When Ba1 Ir2 Sn2 (P4/nmm) is calculated with optB88-vdW, the N(E) within ~0.2 eV of E_F is 0.603 states/eV per atom.

When Ag14 Co1 Ni1 (Cmmm) is calculated with mBEEF (remark: doubtful: it includes the strain energy of another functional's geometry), the ΔE_f is 0.1 eV per atom.

We ran r²SCAN on the (100) surface of La3Pt3Ni (Imm2) (4.0 Å film) and found that its γ_surf is 1.1 J/m².

When Cd substituting for Al in Sr3Ga2Al2 (C2/m) (1 in 8) is calculated with GGA-PBEsol, the substitution energy is 0.1 eV.

Experimentally, undoped P2 S6 Sb1 Tl1 (P21) has a band gap of 2.34 eV (powder, diffuse reflectance). We ran HSE06 on a Cd-on-Tl substitution (CdTl) in P2 S6 Sb1 Tl1 (P2_1) (1 out of 4) and found that its calculated max. energy gap near E_F is 1.476 eV, its calculated highest occupied to lowest unoccupied eigenvalue gap is 1.476 eV, its total magnetization of the cell is 1 μ_B and its highest spin moment of any atom is 0.338 μ_B.

When a neutral Ag-on-Au antisite (AgAu) (next to 8 Au and 4 Cu) in Ag2 Au5 Cu1 (C2/m) (32-atom simulation cell) is calculated with r²SCAN, the N(E) within ~0.4 eV of E_F is 0.273 states/eV per atom.

We ran rev-vdW-DF2 on Cu1 Ge2 P3 (Imm2) and found that its N(E) within ~0.2 eV of E_F is 0.077 states/eV per atom.

When a Cl-on-S substitution (ClS) (site 4 of 4) in Cd1 S6 Zn5 (R3) (1 out of 12) is calculated with HSE06, the calculated max. energy gap near E_F is 2.635 eV and the calculated highest occupied to lowest unoccupied eigenvalue gap is 0.000 eV.